| Compound | Symmetry | Case | Theory | Remark | Result | lab value |
|---|---|---|---|---|---|---|
| Cu3AgIn | Cm | P = 20 GPa | r2SCAN | - | volume per atom 13 Å³ per atom | - |
| CuAg4In3 | P-6m2 | at the lattice parameters of AuAg4In3 | HSEsol | doubtful | density of states within about 0.2 eV of the Fermi energy 0.301 states/eV per atom | - |
| MgAlGaO4 | Imma | - | HSE06 | - | highest phonon frequency at q = 0 for the cell used in the calculation 738.6 cm-1; mixing energy relative to MgAl2O4 and MgGa2O4 in the Fd-3m structure 7.348 meV atom⁻¹ | - |
| TlCu3O2 | P2 | - | HSE06 | - | theoretical direct band gap 1.026 eV | - |
| Hf4VMo3Ga4 | I-42m | - | PET-OMat-S (machine-learned potential) | - | B0 152 GPa | - |
| cesium iodate | R3m | - | DD-RSH-CAM | - | theoretical direct band gap 6.191 eV | band gap = 4.2 eV (powder) |
| aluminum nitride | Fm-3m | - | HSE06 | - | theoretical direct band gap 7.352 eV | AlN (F-43m): smallest direct gap = 5.93 eV (film, spectroscopic ellipsometry) |
| MgCdSi2Sb4 | I-4 | - | PET-OMat-S (machine-learned potential) | - | G_VRH 18.53 GPa; isotropic Young's modulus in the Voigt–Reuss–Hill (VRH) scheme 48.50 GPa; elastic stiffness constant C11 61.34 GPa; elastic stiffness constant C12 33.62 GPa; elastic stiffness constant C13 34.08 GPa; elastic stiffness constant C33 53.96 GPa | - |
| Pt2AuMg3 | P4/mmm | at 3 GPa | vdW-DF-C09 | - | theoretical E_gap 0.0 eV | - |
| TiNbNi2Zn2 | P-3m1 | -1% [1-100] uniaxial strain | HSE06 | - | theoretical E_gap 0.0 eV | - |
| ZrNb2AlC2 | P63/mmc | - | PBEsol | - | density of states within about 0.4 eV of the Fermi energy 0.301 states/eV per atom; G_VRH 131.7 GPa; isotropic Young's modulus in the Voigt–Reuss–Hill (VRH) scheme 322.6 GPa; elastic stiffness constant C11 362.8 GPa; elastic stiffness constant C12 112.0 GPa; elastic stiffness constant C13 122.2 GPa | - |
| Ti3Sn | Pm-3m | +1% uniaxial strain along [111] | WC | - | density of states within about 0.2 eV of the Fermi energy 1.508 states/eV per atom | - |